| formula | symmetry | case | measured | method | mean atomic volume [Å3/atom] |
|---|---|---|---|---|---|
| triclinic ScCoNiF7 | P-1 | - | - | r²SCAN+U | 12 |
| SC16 gallium monoarsenide | - | - | GaAs (F-43m): volume = 22.59 Å³/atom (diffraction) | DFT-r2SCAN | 21 |
| monoclinic SbICl6 | C2/m | - | - | optB86b-vdW | 31 |
| trigonal ScAgS2 | P3m1 | - | - | DFT-r2SCAN | 21 |
| triclinic RuCaSiSe5 | P1 | - | - | DFT-r2SCAN | 24 |
| Sc2ZnS4 thiospinel | - | - | - | DFT-r2SCAN | 21 |
| triclinic NbYF6 | P-1 | - | - | DFT-r2SCAN | 15 |
| tetragonal V4Nb8Ta3MnS8 | P4mm | - | - | r²SCAN+rVV10 | 16 |
| monoclinic ZrY4Si | C2/m | - | - | DFT-r2SCAN | 28 |
| orthorhombic VAs2O5 | Cmc2_1 | - | - | r²SCAN+U | 15 |
| SnMo3SiN5 | R-3m | - | - | r²SCAN+rVV10 | 11 |
| monoclinic Ga3Sr2Si4 | C2/m | - | - | DFT-r2SCAN | 23 |
| monoclinic CBi | C2/m | - | - | r²SCAN+rVV10 | 23 |
| triclinic BiAlMnSc2 | P1 | - | - | r²SCAN+rVV10 | 22 |
| hexagonal Sn3CoFe2Zr3 | P-62m | - | - | DFT-r2SCAN | 18 |
| cubic Co3Ge7 | Im-3m | - | - | DFT-r2SCAN | 14 |
| orthorhombic Ir2Fe2ZrY | Imm2 | - | - | DFT-r2SCAN | 17 |
| orthorhombic Mg3Ba2O5 | Cmcm | - | - | DFT-r2SCAN | 14 |
| rhombohedral RhFe3Ge4 | R3 | - | - | DFT-r2SCAN | 13 |
| orthorhombic MoAsO4 | Pna2_1 | - | - | r²SCAN+U | 13 |
| monoclinic Mo4C | P2_1/c | - | - | DFT-r2SCAN | 14 |
| orthorhombic SrTeF6 | P2_12_12_1 | - | - | DFT-r2SCAN | 16 |
| triclinic Sn3Pb5TiRb2Cs10S4 | P1 | - | - | r²SCAN+rVV10 | 44 |
| orthorhombic FeCs3I5 | Cmmm | - | - | r²SCAN+U+rVV10 | 45 |
| monoclinic Pd2Ca2O5 | P2_1/m | - | - | DFT-r2SCAN | 12 |
| monoclinic MoTi3N5 | C2/m | - | - | DFT-r2SCAN | 10 |
| orthorhombic TiHfAuO5 | Pbcn | - | - | r²SCAN+U | 13 |
| trigonal Pt3Co2 | P-3m1 | - | - | DFT-r2SCAN | 14 |
| triclinic Fe2SiO3Se | P-1 | - | - | r²SCAN+rVV10 | 15 |
| triclinic Co2BPSe6 | P-1 | - | - | r²SCAN+rVV10 | 19 |
| antiperovskite Ba3SnO | Pm-3m | - | volume = 32.34 Å³/atom (diffraction) | r²SCAN+rVV10 | 32 |
| rhombohedral PbGeTe2 | R3m | spin polarisation off | - | r²SCAN+rVV10 | 31 |